formula, symmetry, case, method, remark, result, measured
Ti3Ge, Cmcm, -, PET-OMat-S (machine-learned potential), -, softest optical mode frequency at q = 0 (negative if unstable) 132.0 cm^-1, -
Mg2GeSiP4, "I-4, No. 82", -, PBEsol, without LO-TO splitting, highest phonon wavenumber at q = 0 (without LO–TO splitting) 469 cm^-1, -
Tl3VSe3S, R3m, -, HSE06, -, enthalpy of formation -0.63 eV atom⁻¹, -
V2NbNi, P4/mmm, -, MS0, -, computed band gap 0.00 eV, -
Pt10RhIr, "I4/mmm, No. 139", pressure: 4.5 GPa, PBEsol, -, electronic DOS in a window of about ±0.4 eV centered on the Fermi energy 1.434 states/eV per atom, -
chalcopyrite CdSnP2, I-42d, +4.5% shear strain between [110] and [001], LDA, doubtful: the gap is so narrow that the bands may be crossed or inverted, "computed direct gap Eg,dir 0.096 eV", unstrained CdSnP2 (I-42d): band gap 1.17 eV
Ba2As, "I4/mmm, No. 139", "+3% biaxial strain in (100), no Poisson relaxation", HSE03, -, electronic DOS in a window of about ±0.2 eV centered on the Fermi energy 0.411 states/eV per atom; elastic strain energy 15.19 meV/atom; ⟨σ∥⟩ (tension positive) 2.046 GPa, -
epsilon-Ag3Sn, Pmmn, -1.5% uniaxial strain along [010], HSE06, without LO-TO splitting, highest phonon wavenumber at q = 0 (without LO–TO splitting) 156 cm^-1, -
PtCuMoTa, "Pmmm, No. 47", -, MACE-MPA-0 (machine-learned potential), -, enthalpy of formation -0.21 eV atom⁻¹, -
MoCu4Al, Cmmm, -, PBEsol, -, volume 12.6 Å3/atom, -
MoNbN, "P4/nmm, No. 129", -, PET-OMAD-S (machine-learned potential), -, softest optical mode frequency at q = 0 (negative if unstable) 138.2 cm^-1, -
IrPtLaGe2, "I-4m2, No. 119", -, PBEsol, -, enthalpy of formation -0.80 eV atom⁻¹, -
LiNaTe, "P4/nmm, No. 129", -, PBEsol, without LO-TO splitting, highest phonon wavenumber at q = 0 (without LO–TO splitting) 364 cm^-1, -
D019 Ir3W, "P6_3/mmc, No. 194", -, PBEsol, doubtful, electronic DOS in a window of about ±0.2 eV centered on the Fermi energy 0.507 states/eV per atom, -
Mo5W3, "C2, No. 5", -, r²SCAN+SOC, -, electronic DOS in a window of about ±0.2 eV centered on the Fermi energy 0.491 states/eV per atom, -
InAuAg2, "P4/mmm, No. 123", -, LAK, -, enthalpy of formation -0.09 eV atom⁻¹, -
Zn2PdMg3, "P4/mmm, No. 123", -, PBEsol, -, "electronic DOS in a window of about ±0.2 eV centered on the Fermi energy 0.281 states/eV per atom; Drude ħω_p (rms average over x, y and z) 7.084 eV; ħω_p,ab 7.339 eV; unscreened plasma frequency along c 6.545 eV; ⟨ρλ⟩ (orientational average) 11.06 10⁻¹⁶ Ω m²; product of resistivity and electron mean free path in the ab plane 10.56 10⁻¹⁶ Ω m²", -
Ir3CoSb4Te4, "R3, No. 146", "biaxial ε∥ = +1.2%, (0001) plane", GLLB-SC, -, computed band gap 0.69 eV, -
Zn2CdBe3Te6, "P3m1, No. 156", -, PBEsol, -, electron effective mass 0.33 m0, -
Cu2STe, "P-4m2, No. 115", -, LDA, doubtful: it includes the strain energy of another functional's geometry, enthalpy of formation -0.17 eV atom⁻¹, -
ZnCsP, "P6_3/mmc, No. 194", -, LDA, -, volume 26.3 Å3/atom, -
Ti2MoNbRu4, P4/mmm, -, r2SCAN, -, ρ_calc 9.618 g/cc; mean NN distance 2.674 Å; cell parameter a 4.332 Å; length of lattice vector c 6.337 Å; ⟨d⟩ from the Mo site to its 8 NNs 2.703 Å, -
cuprite Cu2O, -, under +1.5% shear between [110] and [001], SOGGA, without LO-TO splitting, highest phonon wavenumber at q = 0 (without LO–TO splitting) 663 cm^-1, "unstrained Cu2O (cuprite, Pn-3m): highest zone-centre phonon 605 cm⁻¹ (single crystal, infrared reflectance with Kramers-Kronig transformation)"
Pd3CoSi8, "Cmmm, No. 65", -, optB86b-vdW, -, electronic DOS in a window of about ±0.4 eV centered on the Fermi energy 0.273 states/eV per atom, -